Simulation summary

Ni2GeS4 in No. 121 by PBEsol -> average volume per atom 17.7 A^3/atom
Hg6S5Se in No. 12 by r2SCAN -> electronic DOS in a window of about ±0.4 eV centered on the Fermi energy 0.381 states/eV per atom
ordered PbS0.5Se0.5 in No. 122 by r2SCAN -> D_calc 5.747 g/cm3, average nearest-neighbor distance ⟨dNN⟩ 2.884 Å, a-axis length 6.724 Å, lattice parameter c 13.43 Å, avg. NN distance at the Pb site (4 neighbors) 2.911 Å
Sc3In2Al in No. 123 by AM05 -> average volume per atom 20.7 A^3/atom
Ba2Bi3 in No. 71 by r2SCAN (remark: without LO-TO splitting) -> highest optical phonon frequency at Γ 104 cm^-1
BeCd3SeTe3 in No. 38 by r2SCAN -> computed band gap 1.37 eV
TiTaGaC in No. 164, +1.5% equibiaxial strain in (0001) by PBEsol (remark: without LO-TO splitting) -> highest optical phonon frequency at Γ 684 cm^-1
LaZrAs2 in R-3m by MACE-MPA-0 (machine-learned potential) -> bulk modulus B0 92 GPa
HfZrCo2Zn in No. 44, ε_[010] = +1.5%, uniaxial by revTPSS -> electronic DOS in a window of about ±0.2 eV centered on the Fermi energy 0.903 states/eV per atom
Sc2GaAlN4 in P3m1 by DD-PBE0 -> computed band gap 4.14 eV
Zr3NiO in Cmcm, +1.5% biaxial strain in the (010) plane by HSE06 -> electronic DOS in a window of about ±0.2 eV centered on the Fermi energy 0.467 states/eV per atom, E_strained − E_unstrained 6.921 meV per atom, mean in-plane stress σ∥ (positive = tensile) 4.487 GPa
ZnWO4 in P2/c, +1% uniaxial strain along [010] by AM05 -> average volume per atom 11.1 A^3/atom; vs experiment: unstrained ZnWO4 (P2/c): volume 11.03 Å³/atom (diffraction)
MnFe2In in No. 225 by LDA -> average volume per atom 12.2 A^3/atom
InGaSSe2 in Cc by r2SCAN -> a-axis length 6.908 Å, lattice parameter b 11.85 Å, lattice parameter c 6.891 Å, D_calc 4.687 g/cm3, average nearest-neighbor distance ⟨dNN⟩ 2.345 Å, conventional unit cell angle β 109.8 °
InAl2P2Sb in No. 8 by r2SCAN -> lowest optical phonon frequency at Γ (imaginary shown as negative) 71.84 cm^-1, lattice thermal conductivity (κxx + κyy + κzz)/3 at 300 K 22.14 W/m-K, isotopically pure lattice thermal conductivity κ_pure at 300 K, averaged over x, y and z 22.30 W/m-K
ordered Hf0.75Zr0.25N in No. 65 by r2SCAN -> computed band gap 0.00 eV
Cu2InBTeSe3 in No. 1 by r2SCAN+SOC (remark: doubtful: it includes the strain energy of another functional's geometry) -> E_form -0.26 eV atom⁻¹
InGa2Al3P6 in No. 156 by r2SCAN -> lowest optical phonon frequency at Γ (imaginary shown as negative) 45.02 cm^-1, orientationally averaged electronic relative permittivity εr,∞ 8.293, direction-averaged n(0) 2.880
Sc3MoRu2 in P4/mmm by HSE06 -> electronic DOS in a window of about ±0.2 eV centered on the Fermi energy 0.564 states/eV per atom
Cu2HgPbS4 in No. 121, pressurized to 1 GPa by SevenNet-0 (machine-learned potential) -> average volume per atom 22.5 A^3/atom
ordered In0.25Ga0.5Al0.25Sb in No. 156 by HSE06 -> computed Eg^dir 0.565 eV
YRu2Ga2C in No. 123 by SevenNet-0 (machine-learned potential) -> lowest optical phonon frequency at Γ (imaginary shown as negative) 80.02 cm^-1
cubic Li3Bi in No. 225 by r2SCAN -> average volume per atom 18.7 A^3/atom
Na2BiOF5 in No. 107 by PBE0 -> computed Eg^dir 4.579 eV
TiNi2P2 in No. 139, at the lattice parameters of ScNi2P2 by PBEsol+DMFT -> maximum PM-phase persistent d-shell moment 0.233 μ_B, maximum instantaneous local moment of a d shell 1.669 μ_B, quasiparticle mass enhancement factor m*/mb 1.263
ordered Sn0.1Si0.7Ge0.2 in No. 8 by r2SCAN -> average volume per atom 21.9 A^3/atom
Sr4Li3AgAs4 in No. 44 by PET-MAD-S 1.6 (machine-learned potential) -> bulk modulus B0 45 GPa
HfNbP2 in No. 160 by optPBE-vdW -> average volume per atom 17.3 A^3/atom
PdNi2Tl in No. 123 by BLYP -> net magnetic moment μ 0.18 Bohr magnetons per atom
rock-salt InP in No. 225, +0.5% equibiaxial strain in (110) by r2SCAN -> lowest optical phonon frequency at Γ (imaginary shown as negative) 146.3 cm^-1
ordered Mg2Sn0.75Ge0.25 in No. 221 by PBEsol -> E_form -0.22 eV atom⁻¹
ordered Hf0.5Ti0.5Al3 in No. 123 by MACE-MPA-0 (machine-learned potential) -> G_Hill 66.19 GPa, polycrystalline Young's modulus (Hill) 167.0 GPa, C11 181.6 GPa, C12 85.19 GPa, C13 83.66 GPa, C33 181.9 GPa